Simulation summary

According to DFT-LDA, AlAg intermetallic (R-3m) has a volume per atom of 15.7 Å3/atom.

According to GGA-PBEsol, HgZnTe2 (P3m1) has a volume per atom of 31.2 Å3/atom.

At the DFT-LDA level, B2 NiAl (Pm-3m) shows a volume per atom of 11.4 Å3/atom. Experimentally, NiAl (Pm-3m) has a volume of 11.96 Å³/atom (diffraction).

At the GGA-PBEsol level, alpha-Zr2N2S (biaxial ε_∥ = +1.5%, (0001) plane) shows a volume per atom of 14.5 Å3/atom. Experiment gives unstrained Zr2N2S (P-3m1) a volume of 14.43 Å³/atom (diffraction).

At the GGA-PBEsol level, ordered YSc0.5In0.5N2 (P4mm) shows a volume per atom of 13.2 Å3/atom.

At the MACE-MPA-0 (machine-learned potential) level, Ni3AgIn2 intermetallic (P-6m2) shows a volume per atom of 17.2 Å3/atom.

At the AM05 level, rutile SnO2 (P42/mnm) (biaxial ε_∥ = +3%, (001) plane) shows a volume per atom of 12.7 Å3/atom. In experiments on unstrained SnO2 (P42/mnm), the volume is 11.91 Å³/atom (diffraction).

According to PET-OMat-S+D3(BJ) (machine-learned potential), InAl2SbAs2 (I-4m2) has a volume per atom of 26.7 Å3/atom.

At the PET-OMAD-S (machine-learned potential) level, ZnTe (zinc telluride) (F-43m) shows a volume per atom of 28.0 Å3/atom. Measurements on it find a volume of 28.22 Å³/atom (diffraction).

At the MACE-MPA-0 (machine-learned potential) level, CaCSe3 (R-3c) (remark: doubtful: it relaxed to a cell whose proportions differ from the given one's by over 8%) shows a volume per atom of 27.0 Å3/atom.

According to r2SCAN meta-GGA, NaAs3 (R-3m) has a volume per atom of 35.2 Å3/atom.

At the DFT-LDA level, cubic CdF2 (biaxial ε_∥ = -1.6%, (001) plane) shows a volume per atom of 12.3 Å3/atom. As measured, unstrained CdF2 (Fm-3m) has a volume of 13.03 Å³/atom (diffraction).

According to DFT-LDA, wurtzite CdSe has a volume per atom of 27.0 Å3/atom. In experiments on it, the volume is 28.05 Å³/atom (diffraction).

At the LAK level, AlWCAs (P3m1) shows a volume per atom of 16.4 Å3/atom.

At the revPBE level, fcc Ag (biaxial ε_∥ = +0.75%, (001) plane) (remark: doubtful: the k-mesh, or the interpolation on it, may be too coarse) shows a volume per atom of 18.3 Å3/atom. Measurements on unstrained Ag (Fm-3m) find a volume of 17.05 Å³/atom (293 K, diffraction).

According to PET-OMAD-S (machine-learned potential), HfAl3 intermetallic (Fmmm) has a volume per atom of 16.9 Å3/atom.

According to DFT-LDA, IrS2 (iridium sulfide) (P42/mnm) has a volume per atom of 17.1 Å3/atom. Experiment gives IrS2 (Pnma) a volume of 16.54 Å³/atom (diffraction).

At the GGA-PBEsol level, NaCl-type BaSe (biaxial ε_∥ = +2%, (001) plane) shows a volume per atom of 36.5 Å3/atom. Measurements on unstrained BaSe (Fm-3m) find a volume of 35.94 Å³/atom (diffraction).

According to GGA-PBEsol, TiSiC2 (R3m) has a volume per atom of 11.6 Å3/atom.

According to GGA-PBE, KF (Fm-3m) (at 10 GPa) has a volume per atom of 16.2 Å3/atom. In the lab, KF (Fm-3m) at ambient pressure shows a volume of 19.11 Å³/atom (diffraction).

According to PET-OMat-S (machine-learned potential), ordered Al0.25In0.75P (P-43m) has a volume per atom of 24.9 Å3/atom.

According to GGA-PBEsol, YAg2Cd intermetallic (Fm-3m) has a volume per atom of 20.2 Å3/atom.

At the PET-MAD-S 1.6 (machine-learned potential) level, MgCdSe2 (P3m1) shows a volume per atom of 27.5 Å3/atom.

According to DFT-LDA, zinc-blende GaP has a volume per atom of 19.6 Å3/atom. Measurements on it find a volume of 20.24 Å³/atom (diffraction).